First-principles data

PBEsol predicts that Li3GdAs2 (lithium gadolinium arsenide) [P-3m1] has a lattice constant a of 4.210 Å, a lattice constant c of 6.730 Å, a density of 5.270 g/cm³ and a mean distance to the nearest neighbour of 2.614 Å.

MACE-MPA-0 (machine-learned potential) gives Ruddlesden–Popper antiperovskite Br3Li7O2 a volume of 14.5 Å³/atom. In the lab, it shows a volume of 14.66 Å³/atom (diffraction).

LDA gives MgTa2Zr intermetallic [P4mm] (remark: doubtful) a mean Fermi velocity of 2.609 10⁵ m/s.

PET-OMAD-S (machine-learned potential) predicts that Hf2V3NbN6 (hafnium vanadium niobium nitride) [P-6m2] (remark: without LO-TO splitting) has a top optical phonon of 688 cm-1.

MACE-MPA-0 (machine-learned potential) predicts that Ti4AuAsC2 [P-6m2] has an energy of formation of -0.80 eV/atom.

PBEsol gives Ti2Se (titanium selenide) [P63/mmc] a lowest optical phonon at the zone centre (negative if imaginary) of 97.41 cm⁻¹.

HSE06 gives IrNiCu intermetallic [I4mm] (at p = 7.5 GPa) a theoretical band gap of 0.00 eV.

r2SCAN predicts that Cs4H4S2TeSe [Cm] has a highest zone-centre vibration of the computed cell of 2656 cm⁻¹ and an energy of mixing from Cs2H2SSe and Cs2H2STe in the Pm structure of 1.442 meV/atom.